DFT results

PbBrI [R-3m, #166]; HSE06+D3; theoretical smallest direct gap 2.981 eV
SrCaO4 [C2], +3% biaxial strain in the (001) plane; hybrid DFT (HSE06); theoretical smallest direct gap 5.554 eV; elastic strain energy 10.36 meV atom⁻¹; mean in-plane normal stress in the tension-positive convention 3.990 GPa
strontium palladium hydride SrPdH6 [R-3m, #166], -1.5% [0001] uniaxial strain; revPBE0; theoretical smallest direct gap 4.212 eV
rubidium yttrium chloride Rb3YCl6 [R-3, #148], at the lattice parameters of Rb3YBr6; DFT (PBEsol); theoretical smallest direct gap 5.010 eV
cadmium mercury zinc telluride Cd2HgZnTe4 [Amm2, #38]; TASK; theoretical smallest direct gap 1.177 eV
gallium aluminum nitride GaAl4N5 [I4/m, #87], 4 GPa; DD-r2SCANH; theoretical smallest direct gap 6.072 eV
B3As2Sb [Imm2, #44]; hybrid DFT (HSE06); theoretical smallest direct gap 2.042 eV
gallium oxide (Ga2O3) [R-3, #148]; hybrid DFT (HSE06); theoretical smallest direct gap 4.850 eV [measured: Ga2O3 (β, C2/m): smallest direct gap = 4.9 eV (ARPES)]
1T-hafnium disulfide; DFT (LDA); theoretical smallest direct gap 1.595 eV
MgLi2SiTe4 [I-42m]; hybrid DFT (HSE06); theoretical smallest direct gap 2.287 eV
Cd3BeS2Se2 [R3m, #160]; r2SCAN+D3(BJ)-ATM; theoretical smallest direct gap 1.454 eV
calcium silicon nitride (CaSiN2) [I-42d, #122], 15 GPa; WC; theoretical smallest direct gap 4.061 eV [measured: CaSiN2 (orthorhombic, Pbca) at ambient pressure: optical gap = 4.16 eV (approximate value, diffuse reflection spectrum)]
InGa2AsP2 [I-4m2, #119]; hybrid DFT (HSE06); theoretical smallest direct gap 1.614 eV
potassium lithium magnesium telluride KLiMgTe2 [I-4m2, #119]; hybrid DFT (HSE06); theoretical smallest direct gap 3.164 eV
rubidium lithium aluminum fluoride Rb2LiAlF6 [P-3m1, #164], (11-20) in-plane biaxial strain of -1%; DD-PBE0+SOC; theoretical smallest direct gap 13.18 eV
Cs2HfBrI5 [I4mm, #107]; AM05; theoretical smallest direct gap 2.155 eV
Ba4BiSbO8 [Cmmm, #65]; r2SCAN+D3(BJ); theoretical smallest direct gap 2.591 eV
CsLi2F3 [Immm]; evGW0@r2SCAN; theoretical smallest direct gap 11.67 eV
Ag2SiS3 [Cc, #9], 6 GPa; DFT (PBEsol); theoretical smallest direct gap 1.682 eV
In2Al3As3P2 [R3m], +0.5% biaxial strain in the (0001) plane; RS-DDH; theoretical smallest direct gap 2.019 eV
indium phosphide (InP), (110) in-plane biaxial strain of +2%; LDA+SOC; theoretical smallest direct gap 0.281 eV [measured: unstrained InP (F-43m): band gap = 1.34 eV (298 K)]
In3Ga3As2Sb4 [P3m1, #156]; r2SCANh+SOC; theoretical smallest direct gap 0.471 eV
ε-indium monoselenide, 2 GPa; HSEsol; theoretical smallest direct gap 1.070 eV [measured: InSe (P-6m2) at ambient pressure: band gap = 1.31 eV (4 K, near-band-edge photoluminescence peak)]
Ti2Ge5C7 [R3m], +2.4% biaxial strain in the (0001) plane, other dimensions held; r2SCAN0; theoretical smallest direct gap 3.211 eV